First-principles data

[OFR2] manganese rhodium antimonide (MnRh2Sb) in No. 139: ΔHf = -0.4 eV atom⁻¹
[BEEF-vdW] ordered Ba0.25Sr0.25Ca0.5ZnSi in No. 12 (remark: doubtful: it includes the strain energy of another functional's geometry): ΔHf = -0.4 eV atom⁻¹
[DFT (PBEsol)] intermetallic CaY3Ga8 in No. 160: ΔHf = -0.6 eV atom⁻¹
[MACE-MPA-0 (machine-learned potential)] ordered Sr0.5Ca0.5TiO3 in No. 121: ΔHf = -3.3 eV atom⁻¹
[DFT (r2SCAN)] intermetallic Mn4Fe3Ni in No. 69 (remark: doubtful: it includes the strain energy of another functional's geometry): ΔHf = 0.2 eV atom⁻¹
[PET-OMat-S (machine-learned potential)] cadmium titanium nitride (CdTiN2) in No. 33: ΔHf = -0.7 eV atom⁻¹
[DFT (PBEsol)] Bi2Ge2Se7 in No. 12: ΔHf = -0.1 eV atom⁻¹
[r²SCAN+rVV10] As2STe2 in No. 166: ΔHf = -0.1 eV atom⁻¹
[PET-OMat-S (machine-learned potential)] tin platinum telluride (SnPtTe4) in No. 74: ΔHf = -0.3 eV atom⁻¹
[DFT (PBEsol)] intermetallic Co5Ni3 in No. 119: ΔHf = 0.0 eV atom⁻¹
[MS-PBEl] Al3Cu2HfNiSc2 in No. 38 (remark: doubtful: it includes the strain energy of another functional's geometry): ΔHf = -0.5 eV atom⁻¹
[r²SCAN+D3(BJ)-ATM] Cu2GeO3 in No. 44 (remark: doubtful: it includes the strain energy of another functional's geometry): ΔHf = -1.0 eV atom⁻¹
[r²SCAN+rVV10] kesterite Cu2ZnSnSe4 in I-4 (remark: doubtful: it includes the strain energy of another functional's geometry): ΔHf = -0.5 eV atom⁻¹; vs lab value: formation enthalpy = -391.91 kJ/mol, or -0.50773 eV/atom (298 K, calorimetry from elements)
[PET-OMat-S+D3(BJ) (machine-learned potential)] Ga2SSe3Zn in No. 1: ΔHf = -0.7 eV atom⁻¹
[PET-OMAD-S (machine-learned potential)] AgCuHgPbS4 in No. 82: ΔHf = -0.2 eV atom⁻¹
[DFT (r2SCAN)] CdPb2S2Se in No. 5: ΔHf = -0.7 eV atom⁻¹
[revTPSS] B2 IrAl in Pm-3m (remark: doubtful: it includes the strain energy of another functional's geometry): ΔHf = -0.9 eV atom⁻¹; vs lab value: formation enthalpy = -185 kJ/mol, or -0.961 eV per atom (give or take 0.018, by direct synthesis calorimetry)
[RPA@r²SCAN] intermetallic ScPt2Ag in No. 123: ΔHf = -0.8 eV atom⁻¹
[DFT-LDA] intermetallic Mg3VIr4 in No. 166 (remark: doubtful: it includes the strain energy of another functional's geometry): ΔHf = -0.4 eV atom⁻¹
[r²SCAN+rVV10] Li2PbS2Se2Sn in No. 3, P2 chemical order, 44% hetero-pairs (remark: doubtful: it includes the strain energy of another functional's geometry): ΔHf = -0.9 eV atom⁻¹
[SevenNet-l3i5 (machine-learned potential)] rocksalt HgS: ΔHf = 0.0 eV atom⁻¹; vs lab value: HgS (P3121): formation enthalpy = -58.16 kJ/mol, or -0.3014 eV/atom (298 K, red form)
[DFT (PBEsol)] zirconium chromium niobium carbide (ZrCrNb2C4) in No. 12: ΔHf = -0.5 eV atom⁻¹
[PET-MAD-S 1.6 (machine-learned potential)] Al3AsSb2 in No. 8: ΔHf = 0.0 eV atom⁻¹
[DFT-LDA] magnesium cobalt bismuth oxide (MgCo2BiO6) in No. 146 (remark: doubtful: it includes the strain energy of another functional's geometry): ΔHf = -1.7 eV atom⁻¹
[vdW-DF-cx] intermetallic Mo4Ru5Al in No. 123 (remark: doubtful: it includes the strain energy of another functional's geometry): ΔHf = -0.1 eV atom⁻¹
[r²SCAN+D3(BJ)] C18H12ClN3O3 in P-1 (remark: doubtful: the cell isn't fully relaxed): ΔHf = -0.1 eV atom⁻¹
[r²SCAN+rVV10] Ti5Ni6Cu in Immm: ΔHf = -0.3 eV atom⁻¹
[PET-OMAD-S (machine-learned potential)] Br3ClCuGa in No. 1: ΔHf = -0.8 eV atom⁻¹
[DFT (PBEsol)] Cr2TaMoC4 in Cm: ΔHf = -0.1 eV atom⁻¹
[DFT (r2SCAN)] CsYbF3 in Pm-3m (remark: doubtful: two programs disagree under PBEsol): ΔHf = -4.0 eV atom⁻¹
[DFT (PBEsol)] In4PS4Sb3 in No. 8: ΔHf = -0.3 eV atom⁻¹
[DFT (r2SCAN)] magnesium zirconium carbide (MgZr3C2) in No. 194: ΔHf = -0.8 eV atom⁻¹